| compound | space group | case | functional | remark | result | expt. |
|---|---|---|---|---|---|---|
| CaMgAl2O5 | Cm | - | sX-LDA | - | strong-absorption edge at α = 10 × 10⁴ cm⁻¹ 6.466 eV; reflectance R at λ = 589 nm 8.058 %; refractive index at 589 nm 1.793; absorption index k at 589 nm 0.000; refractive index at 193 nm 2.086; absorption index k at 193 nm 0.148 | - |
| Y3PdNiCuGa3 | P-6 | - | DFT (PBEsol) | - | N(E) within ~0.2 eV of EF 0.744 states/eV per atom | - |
| TiSi3C4 | Amm2 | - | revTPSS | doubtful | electron effective mass m* 0.44 m_e | - |
| cubic TiS2 | - | -0.8% uniaxial deformation along [001] | r2SCAN meta-GGA | - | strain energy 0.314 meV/atom; uniaxial stress (+ tensile, − compressive) -0.512 GPa | - |
| Nb2SN | P63/mmc | - | PET-OMat-S (machine-learned potential) | - | bulk modulus B0 156 GPa | - |
| TlCoF3 | P4/mmm | - | SCAN | doubtful: it includes the strain energy of another functional's geometry | formation energy per atom -2.13 eV per atom | - |
| La2Rh4Si4ON | P4/mmm | - | DFT (PBEsol) | - | N(E) within ~0.4 eV of EF 0.393 states/eV per atom | - |
| TaNiGa | P-62m | (0001) plane strained biaxially by +2% | TPSS | - | N(E) within ~0.2 eV of EF 0.532 states/eV per atom | - |
| KTlCdSnS4 | I222 | - | DFT-LDA | doubtful | directional harmonic mean hole mass ⟨1/mh*⟩⁻¹ 2.833 m_e | - |
| Ca3MgMo4O16 | C2 | shear strain of +3% between the [001] and [010] directions | r2SCAN meta-GGA | - | strain energy -0.778 meV/atom; τ -0.364 GPa | - |
| alpha′-Ag3In | Pm-3m | - | vdW-DF2 | - | V/N 21.7 Å3/atom | volume 17.79 Å³/atom (diffraction) |
| Tl2NiH4 | I4/mmm | - | DFT (PBEsol) | without LO-TO splitting | highest-frequency Γ mode without LO–TO splitting 1804 1/cm | - |
| LiNbO3-type ZnGeO3 | R3c | - | HSE06+BSE | - | reflectance R at λ = 589 nm 12.37 %; refractive index at 589 nm 2.085 | - |
| Ce2AgAuSi2 | P3m1 | -4.5% uniaxial strain along [1-100], other dimensions held | PET-OMat-S (machine-learned potential) | - | strain energy 23.48 meV/atom; uniaxial stress (+ tensile, − compressive) -7.929 GPa | - |
| Ru3Pt2NiAl2 | P4/mmm | shear strain of +1.8% between the [001] and [110] directions | PET-MAD-S 1.6 (machine-learned potential) | - | strain energy 2.234 meV/atom; τ 2.959 GPa | - |
| layered hexagonal MgMoN2 | - | (0001) plane strained biaxially by -1.5% | r2SCAN meta-GGA | - | calculated minimum direct energy gap 1.935 eV | - |